orthorhombic mercury selenide (HgSe) (No. 62); r2SCAN+D3(BJ); mean atomic volume 27.6 A^3/atom [lab value: HgSe (F-43m): volume 28.07 Å³/atom (diffraction)]
orthorhombic BeCdSSe (No. 26); r2SCAN+D3(BJ); mean atomic volume 20.5 A^3/atom
tetragonal Ag2ZnGeS4 (No. 121); DFT (LDA); mean atomic volume 20.3 A^3/atom
Ti2NbTe2 (I4/mmm); vdW-DF2 (remark: without LO-TO splitting); top zone-centre optical mode 227 cm^-1
C49 HfSi2 (Cmcm); DFT-HSE06; DOS within ~0.2 eV of EF 0.240 states/eV per atom
cubic rubidium sodium zinc fluoride (Rb2NaZnF6) (No. 225); DFT-r2SCAN; mean atomic volume 14.9 A^3/atom
hexagonal NiAl intermetallic (No. 194); DFT (LDA); mean atomic volume 13.4 A^3/atom [lab value: NiAl (Pm-3m): volume 11.96 Å³/atom (diffraction)]
orthorhombic nickel germanide (NiGe2) (No. 58); DFT-r2SCAN; density 7.369 g/cm3; mean NN distance 2.388 angstrom; a 5.690 angstrom; lattice constant b 5.790 angstrom; unit cell dimension c 2.790 angstrom; mean bond length between the Ge site and its 6 nearest neighbours 2.552 angstrom
trigonal calcium magnesium selenide (Ca2MgSe3) (No. 164); DFT (LDA); mean atomic volume 22.9 A^3/atom
In6ZnGeN8 (P-42m); PET-OMAD-S (machine-learned potential); lowest Γ-point phonon frequency excluding acoustic modes (imaginary reported as negative) 86.47 cm^-1
KB2BiO6 (R-3), on the lattice of KB2SbO6; DFT-r2SCAN (remark: without LO-TO splitting); top zone-centre optical mode 1256 cm^-1
tetragonal In4AuCu intermetallic (No. 97); DFT-r2SCAN; mean atomic volume 20.9 A^3/atom
monoclinic Hf2Zr2Se4STe3 (No. 6); HSE06+D3(BJ); calculated E_gap 0.00 eV
rhombohedral Sc2CuAl3 intermetallic (No. 166); DFT-r2SCAN; formation energy -0.53 eV per atom
orthorhombic niobium zirconium nitride (NbZr3N4) (No. 47); PBEsol+DMFT; calculated E_gap 0.00 eV
orthorhombic strontium zirconium oxide (Sr2ZrO4) (No. 55); DFT-r2SCAN; formation energy -3.39 eV per atom